Computed values

We ran RPBE on D022 TaPd3 and found that its length of lattice vector a is 3.953 Å and its c-axis lattice parameter is 8.122 Å. As measured, it has a = 3.88, c = 7.978 Å (D022).
When Al1 Be1 H1 O5 Si1 (P2_1/c) is calculated with PBE, the atomic volume is 8.9 Å³/atom. In the lab, it shows a volume of 8.67 Å³/atom (diffraction).
We ran r2SCAN+D4 on fcc Ca and found that its atomic volume is 42.7 Å³/atom. In the lab, Ca (Fm-3m) shows a volume of 43.93 Å³/atom (298 K, diffraction).
We ran PBE0 on Ba3 Cs2 O14 P4 (P2_12_12_1) (at the r2SCAN geometry) and found that its calculated lowest direct bandgap is 7.35 eV.
When K1 Lu1 O8 W2 (C2/c) is calculated with RPBE (remark: the highest of several in any direction), the longitudinal optical phonon frequency at the Γ point is 897 cm-1.
We ran PBE on Ti2AlN (P63/mmc) and found that its rigidity modulus μ of the isotropic aggregate is 118 GPa, its isotropic modulus of elasticity E is 283 GPa, its isotropic transverse contraction ratio is 0.197, its elastic stiffness constant C11 is 310 GPa, its elastic stiffness constant C12 is 67.9 GPa and its elastic stiffness constant C13 is 89.9 GPa. In experiments on it, the shear modulus is 124 GPa (MAX phase, hexagonal), the Young's modulus is 235 GPa (ceramic, approximate; hot pressed at 1300 C, about 96% Ti2AlN with minor Ti3Al, TiN, Ti3AlN, ultrasonic) and the Poisson's ratio is 0.238 (ultrasonic pulse echo).
We ran r2SCAN0 on H1 Pd1 (Fm-3m) and found that its atomic volume is 8.5 Å³/atom. In the lab, H1 Pd1 (Fm-3m) shows a volume of 8.52 Å³/atom (diffraction).
When AgAuTe4 (P2/c) is calculated with rVV10 (remark: the same as without the splitting, since it is a metal in rVV10), the highest zone-center phonon frequency with LO-TO splitting is 155 cm-1.
When A15 Nb3Sn is calculated with LDA, the longitudinal elastic wave velocity is 5.08 km/s, the transverse acoustic velocity is 2.05 km/s and the θD is 265 K. Experiment gives Nb3Sn (Pm-3n) a Debye temperature of 234 K (A15).
We ran r2SCAN+D4 on S3 Sn1 Zr1 (Pnma) and found that its highest zone-center phonon frequency with LO-TO splitting is 337 cm-1.
When 211 MAX phase Nb2AlC is calculated with rVV10, the bulk modulus B0 is 174 GPa. Experimentally, Nb2AlC (P63/mmc) has a bulk modulus of 165 GPa (sound velocities).
When brucite Mg(OH)2 (P-3m1) is calculated with AM05, the length of lattice vector a is 3.165 Å and the c-axis lattice parameter is 4.679 Å. As measured, it has a = 3.12, c = 4.73 Å (CdI2 type (C6)).
When cubic Y2O3 is calculated with HSEsol, the elastic stiffness constant C33 is 234 GPa, the elastic stiffness constant C44 is 78.8 GPa and the elastic stiffness constant C66 is 78.8 GPa. In experiments on it, the C44 is 74.6 GPa (single crystal, 295 K, Brillouin spectroscopy).
When diamond-cubic Ge (Fd-3m) is calculated with LDA, the longitudinal elastic wave velocity is 5.08 km/s, the transverse acoustic velocity is 3.07 km/s and the θD is 358 K. In experiments on Ge (Fd-3m), the longitudinal speed of sound is 5400 m/s, the transverse speed of sound is 3.207 km/s (cubic, 0 K) and the Debye temperature is 360 K (approximate value).
We ran rVV10 on NaCl-type YbS and found that its formation energy per atom is -2.19 eV atom⁻¹. Experimentally, YbS (Fm-3m) has a formation enthalpy of -97.9 kcal/mol (298 K).
We ran revPBE on orthorhombic YFeO3 and found that its atomic volume is 11.7 Å³/atom. Measurements on it find a volume of 11.19 Å³/atom (diffraction).
We ran LDA on Mn7 O12 Si1 (I4_1/acd) and found that its magnetization M is 0.17 μB per atom.
We ran vdW-DF2 on wolframite InNbO4 and found that its length of lattice vector a is 4.951 Å, its b-axis lattice constant is 5.973 Å, its c-axis lattice parameter is 5.293 Å and its β is 91.01 degrees. In experiments on it, a = 4.836, b = 5.771, c = 5.144 Å (powder X-ray diffraction, on the paper's own axes).
When Al1 La1 (Cmcm) is calculated with LAK, the length of lattice vector a is 9.566 Å, the b-axis lattice constant is 7.857 Å and the c-axis lattice parameter is 5.895 Å.
When O4 Tb1 V1 (I4_1/amd) is calculated with r2SCANh (remark: 4f levels left out), the calculated lowest direct bandgap is 4.26 eV.
We ran r2SCAN+D4 on α-KNO3 (Pnma) and found that its static relative permittivity is 4.1. Measurements on it find a static permittivity of 5 (293 K).
When dimorphite (As4S3) is calculated with OFR2, the elastic stiffness constant C33 is 22.2 GPa, the elastic stiffness constant C44 is 7.6 GPa and the elastic stiffness constant C66 is 7.1 GPa.
When Ag2 O2 Pd1 (Immm) (at the r2SCAN geometry) is calculated with G0W0@r2SCAN, the calculated lowest direct bandgap is 1.74 eV.
We ran vdW-DF2 on B6 Pr1 (Pm-3m) and found that its formation energy per atom is -0.48 eV atom⁻¹.